DyAgSe₂ (R3̄m) / HSE06 (remark: doubtful: the run may have ended in a false, metastable or unconverged electronic or spin state) / calculated band gap 0.0 eV
Ga₂B₂P₃Sb (R3m) / vdW-DF-cx / calculated band gap 0.6 eV
SnTe₃ (P4/mmm) / PBEsol / calculated band gap 0.0 eV
BiInSb₂Te₆ (C2), C2 order with 58% unlike pairs / HSE06 / calculated band gap 0.0 eV
Cd₃Sn₂Se₂Te₃ (C2/m) / HISS / calculated band gap 0.0 eV
chalcopyrite AgAlS2 (I-42d) / PBE0 / calculated band gap 3.6 eV [observed: band gap 3.19 eV (single crystal, 300 K, thermoreflectance)]
SnPt2S3Se3 (P3m1) / DD-RSH-CAM+SOC / calculated band gap 1.0 eV
Mg₂Cd₂HgTe₅ (Cm), +2% biaxial strain in the (001) plane / r2SCAN / calculated band gap 1.3 eV
Rn (P6₃/mmc) / HSE06+D3 / calculated band gap 6.1 eV
ZnPb₄S₄Se (R3m) / r2SCAN / calculated band gap 0.8 eV
molybdenum diphosphide (MoP₂) (C2/m), -1.2% uniaxial strain along [001] / HSE06 / calculated band gap 0.0 eV [observed: unstrained MoP2 (orthorhombic Cmc21): band gap 0 eV (metallic, no gap)]
Cr₅Al₂C₃ (R3̄m) / r2SCAN / calculated band gap 0.0 eV
strontium pyrotantalate (Sr₂Ta₂O₇) (C2/m) / B1WC / calculated band gap 5.9 eV [observed: Sr2Ta2O7 (Cmcm): band gap 4.6 eV]
La₆GeTe₃S₂ (C2/m), +2.4% uniaxial strain along [010] / HSE12s+SOC / calculated band gap 0.0 eV
C₂H₂N₂O (Pnma), at 4 GPa / B1WC / calculated band gap 5.0 eV
NbGe₂O₆ (P3̄1m) / r2SCAN (remark: doubtful: a missing or small moment may come from starting with too little spin, or none) / calculated band gap 0.0 eV